{"formula": "trigonal Ta₂MoWC₂", "sg": "P3m1, No. 156", "xc": "HSE", "computed electronic band gap [eV]": 0.00}
{"formula": "orthorhombic ZrSi₂C₃", "sg": "Imm2, No. 44", "xc": "rSCAN", "computed electronic band gap [eV]": 0.61}
{"formula": "orthorhombic Au₆LiAg", "sg": "Cmmm, No. 65", "xc": "r²SCAN", "computed electronic band gap [eV]": 0.00}
{"formula": "triclinic TeICl", "sg": "P1, No. 1", "xc": "DD-RSH-CAM", "computed electronic band gap [eV]": 1.60}
{"formula": "tetragonal Sc₂S", "sg": "P4/nmm, No. 129", "case": "biaxial ε∥ = +1.5%, (100) plane", "xc": "HISS", "computed electronic band gap [eV]": 0.00}
{"formula": "triclinic ZnGa₂STeSe₂", "sg": "P1, No. 1", "xc": "B3PW91", "computed electronic band gap [eV]": 2.59}
{"formula": "orthorhombic Cs₂Fe₄Se₃S", "sg": "Amm2, No. 38", "xc": "GAM", "computed electronic band gap [eV]": 0.00}
{"formula": "cubic MgY₂O₄", "sg": "Fd3̄m, No. 227", "xc": "r2SCAN+D3(BJ)", "computed electronic band gap [eV]": 4.46}
{"formula": "NaCl-type baria", "case": "biaxial ε∥ = +2.4%, (001) plane", "measured": "unstrained BaO (NaCl structure, Fm-3m): band gap = 3.98 eV (2 K, direct, at X)", "xc": "r2SCAN+D4", "computed electronic band gap [eV]": 2.20}
{"formula": "triclinic TaNbW₁₀", "sg": "P1̄, No. 2", "xc": "GGA-PBEsol", "computed electronic band gap [eV]": 0.00}
{"formula": "tetragonal LiHg₂GaTe₄", "sg": "I4̄2m, No. 121", "xc": "revM06", "computed electronic band gap [eV]": 2.55}
{"formula": "VB2", "sg": "R-3m", "case": "-1.6% uniaxial strain along [0001]", "measured": "unstrained VB2 (P6/mmm): band gap = 0 eV (a metal, no gap)", "xc": "HSE", "computed electronic band gap [eV]": 0.00}
{"formula": "rhombohedral Nb₂Cr₃Mo", "sg": "R3̄m, No. 166", "case": "biaxial ε∥ = -0.5%, (0001) plane", "xc": "HSE", "computed electronic band gap [eV]": 0.00}
{"formula": "D019 Fe3Sn", "sg": "P63/mmc", "case": "-2.4% biaxial strain in the (0001) plane", "xc": "HSE", "computed electronic band gap [eV]": 0.00}
{"formula": "trigonal RbCdBiI₆", "sg": "P312, No. 149", "case": "6 GPa", "xc": "DD-PBE0", "computed electronic band gap [eV]": 3.64}
{"formula": "monoclinic silicon(IV) oxide", "sg": "Cc, No. 9", "case": "(010) in-plane biaxial strain of +1.6%, no out-of-plane cell relaxation", "measured": "unstrained SiO2 (amorphous, fused silica): band gap = 9.0 eV (298 K)", "xc": "HISS", "computed electronic band gap [eV]": 8.41}